According to r2SCAN+D3, FeGe(OH)6 (P1, #1) (remark: D3 may have made this false) has a calculated lowest direct bandgap of 1.18 eV.
Experimentally, TeO2 (P41212) has a smallest direct gap of 3.79 eV (alpha-TeO2 (paratellurite), powder, diffuse reflectance spectroscopy). According to hybrid DFT (HSE06), α-TeO2 has a calculated lowest direct bandgap of 4.18 eV.
In the lab, NaF (Fm-3m) shows a band gap of 11.5 eV (approximate). According to HSEsol, rock-salt NaF (Fm-3m) has a calculated lowest direct bandgap of 8.57 eV.
Experimentally, CsAuI3 (I4/mmm) has a band gap of 1.31 eV (mixed-valence double perovskite, direct). At the G₀W₀@r2SCAN level, tetragonal CsAuI3 perovskite (I4/mmm, #139) (structure relaxed with r2SCAN+rVV10) shows a calculated lowest direct bandgap of 0.91 eV.
As measured, AgInO2 (R-3m) has a smallest direct gap of 3.0 eV (3-layer polytype, powder, diffuse reflectance). At the r2SCANh level, delafossite AgInO2 (R-3m, #166) shows a calculated lowest direct bandgap of 2.35 eV.
In the lab, GeSe (Pnma) shows a smallest direct gap of 1.15 eV (single crystal, room-temperature absorption). According to HSE06+D3, α-GeSe (Pnma, #62) (remark: D3 may have made this false) has a calculated lowest direct bandgap of 1.41 eV.
When SnO2 (P42/mnm) is measured, the band gap is 3.5 eV (approximate). At the mBJ level, rutile SnO2 (P42/mnm) (on the r2SCAN structure) shows a calculated lowest direct bandgap of 3.02 eV.
According to LC-ωPBE, Cs2Sb (Pnma, #62) (structure relaxed with r2SCAN+rVV10) has a calculated lowest direct bandgap of 5.08 eV.
Experimentally, MgTi2O5 (Cmcm) has a band gap of 3.6 eV (298 K). According to DD-r2SCANH, karrooite (MgTi2O5) (Cmcm, #63) (geometry: r2SCAN) has a calculated lowest direct bandgap of 5.26 eV.
Experiment gives CsSc(SeO3)2 (Pnma) an optical gap of 5.2 eV (298 K, UV-vis diffuse reflectance). According to B3LYP, CsSc(SeO3)2 (Pnma, #62) (remark: it relaxed far from the starting structure) has a calculated lowest direct bandgap of 6.18 eV.
Measurements on ZrSnS3 (Pnma) find a band gap of 1.21 eV (powder, optical measurement). At the PBE0 level, ZrSnS3 (Pnma, #62) shows a calculated lowest direct bandgap of 2.39 eV.
When Cs2CdGe3Se8 (P212121) is measured, the band gap is 2.49 eV (orthorhombic). At the HSE06 with spin-orbit coupling level, Cs2CdGe3Se8 (P212121) (on the r2SCAN+rVV10 structure) shows a calculated lowest direct bandgap of 2.34 eV.
According to LC-ωPBE, RbBiGeS4 (P21/c, #14) (structure relaxed with r2SCAN+rVV10) has a calculated lowest direct bandgap of 7.28 eV.
At the B3LYP level, BaFe12O19 (P63/mmc) shows a calculated lowest direct bandgap of 3.17 eV.
Experimentally, Li2In2SiS6 (Cc) has an optical gap of 3.61 eV (at an unstated temperature). According to r2SCAN0, Li2In2SiS6 (Cc) has a calculated lowest direct bandgap of 4.30 eV.
Experimentally, Dy2O3 (Ia-3) has a band gap of 4.8 eV. According to r2SCAN0, Dy2O3 (Ia-3) (on the r2SCAN structure) (remark: 4f levels left out) has a calculated lowest direct bandgap of 6.54 eV.
In experiments on ThOS (P4/nmm), the optical gap is 2.22 eV (at an unstated temperature, by optical absorption, on a single crystal). At the an optimally tuned hybrid with spin-orbit coupling level, ThOS (P4/nmm, #129) (geometry: r2SCAN) shows a calculated lowest direct bandgap of 2.29 eV.
As measured, Cr2O3 (corundum, R-3c) has a smallest direct gap of 3.2 eV (film, 300 K, UV-Vis-IR absorption). According to B3LYP, corundum-type Cr2O3 has a calculated lowest direct bandgap of 4.65 eV.
At the r2SCANh level, aragonite CaCO3 (Pnma, #62) shows a calculated lowest direct bandgap of 5.93 eV.
According to HSE06 with spin-orbit coupling, rock-salt YbS (Fm-3m) (on the HSE06 structure) has a calculated lowest direct bandgap of 0.63 eV.
Experimentally, Ba5In4Te4S7 (Imm2) has a band gap of 2.13 eV (optical absorption edge). At the r2SCAN0 level, Ba5In4Te4S7 (Imm2, #44) shows a calculated lowest direct bandgap of 3.00 eV.
At the HSE06, corrected for spin-orbit coupling level, orthorhombic K3SbS4 shows a calculated lowest direct bandgap of 3.43 eV.
In the lab, MnPSe3 (R-3) shows a band gap of 2.27 eV (rhombohedral van der Waals layered, optical absorption). According to HISS, MnPSe3 (R-3, #148) (structure relaxed with r2SCAN+rVV10) has a calculated lowest direct bandgap of 2.89 eV.
According to HSE06+D3, PbVO2(SeO3)F (Pbca, #61) has a calculated lowest direct bandgap of 4.09 eV.
Experiment gives TlS (TlS II, α-NaFeO2 type, R-3m) an optical gap of 1.0 eV (298 K, metastable high-pressure phase, measured at ambient pressure; approximate, ±0.1 eV, optical absorption). At the vdW-DF3-opt2 level, tetragonal TlS (I4/mcm, #140) shows a calculated lowest direct bandgap of 0.84 eV.
According to DFT-LDA, orthorhombic Ag2CrO4 has a calculated lowest direct bandgap of 1.12 eV.
Experiment gives CuCl (F-43m) a band gap of 3.4 eV (direct). At the CAM-B3LYP level, zinc-blende CuCl (F-43m, #216) (geometry: r2SCAN) shows a calculated lowest direct bandgap of 5.48 eV.
At the DD-r2SCANH level, Li2SO4·H2O (P21, #4) (geometry: r2SCAN) shows a calculated lowest direct bandgap of 10.74 eV.
At the hybrid DFT (HSE06) level, CsTmZnTe3 (Cmcm, #63) (structure relaxed with r2SCAN+rVV10) (remark: 4f levels left out) shows a calculated lowest direct bandgap of 2.11 eV.
Experimentally, BaTiO3 (P4mm) has a smallest direct gap of 3.13 eV (tetragonal, single crystal, 298 K, from k^2 extrapolation, optical absorption edge). At the PBE0 level, tetragonal perovskite BaTiO3 (geometry: r2SCAN) shows a calculated lowest direct bandgap of 4.50 eV.
At the B3LYP level, marcasite-type OsAs2 (geometry: r2SCAN) shows a calculated lowest direct bandgap of 1.97 eV.
According to revPBE, RbTbSe2 (R-3m, #166) (remark: 4f levels left out) has a calculated lowest direct bandgap of 2.77 eV.